First-principles data

r²SCAN+rVV10 run on Al3Cu3Ni3Nb2Ti (Imm2) finished: volume = 13 Å³/atom
rev-vdW-DF2 run on Bi4STeSe4 (Cm) finished: volume = 30 Å³/atom
DFT (r2SCAN) run on Cd2ZnPbSSe3 (Pm) finished: volume = 28 Å³/atom
DFT (r2SCAN) run on Al2Rh2Sr (P4/nmm) finished: volume = 19 Å³/atom
DFT (PBEsol) run on Ga3AlIr4Ba8 (R3m) finished: volume = 35 Å³/atom
PET-MAD-S 1.6 (machine-learned potential) run on Cu4As (I4/m) finished: volume = 12 Å³/atom
PET-MAD-S 1.6 (machine-learned potential) run on BiF2Cl (Cmcm) finished: volume = 17 Å³/atom
DFT (PBEsol) run on FeSmO3 (Pnma) finished: volume = 11 Å³/atom; vs measured: volume = 11.63 Å³/atom (diffraction)
DFT (PBEsol) run on B19 WIr (Pmma) finished: volume = 15 Å³/atom; vs measured: volume = 14.78 Å³/atom (diffraction)
hybrid DFT (HSE06) run on Zn2Au3Cu3Ba8 (Fmm2) finished: volume = 36 Å³/atom
MACE-MPA-0 (machine-learned potential) run on Hf4TaNb3N4 (I4mm) finished: volume = 14 Å³/atom
DFT (PBEsol) run on FeSnMgF6 (C2) finished: volume = 14 Å³/atom
hybrid DFT (HSE06) run on Sc3Y5As7P (R3m) finished: volume = 23 Å³/atom
EAM (force field) run on Pt4NiPd4 (I4/mmm) finished: volume = 14 Å³/atom
DFT (r2SCAN) run on Pt2Mg4CaSr (Pm) finished: volume = 24 Å³/atom
DFT (PBEsol) run on Al4Co6Rh3Ag3 (Cm) finished: volume = 13 Å³/atom